Simulation summary

Mn1 Se4 W1 (space group P2/c, monoclinic) was studied in HSE06, where its net magnetization equals 0.51 μB per atom.
Mn1 S4 Y2 (space group Fd3̄m, cubic) was studied in rSCAN, where its net magnetization equals 0.71 μB per atom.
Within HSE12, As1 B1 Mn1 O1 (space group Pmc2₁, orthorhombic) is found to have a net magnetization of 0.06 μB per atom.
C1 Cr2 Pt1 W1 (space group P4/mmm, tetragonal) was studied in HSE06, where its net magnetization equals 0.00 μB per atom.
MnI₃ (manganese triiodide) (space group P6₃/mcm, hexagonal) (spin spiral, turn angle 90°) was studied in LDA, where its net magnetization equals 0.00 μB per atom.
XA-type Fe₂CoSi (ε_biax = +2% in the (001) plane) was studied in LDA, where its net magnetization equals 1.18 μB per atom. Measurements on unstrained Fe2CoSi (F-43m) find a saturation moment per atom of 1.22 μB (polycrystal, 5 K, SQUID magnetometry at 5 T).
Rb2CoF4 (space group I4/mmm) (spins alternating (101) planes) was studied in HSE06, where its net magnetization equals 0.00 μB per atom.
Within r²SCAN, Co1 Ni5 Pt2 (space group I4/mmm, tetragonal) is found to have a net magnetization of 0.76 μB per atom.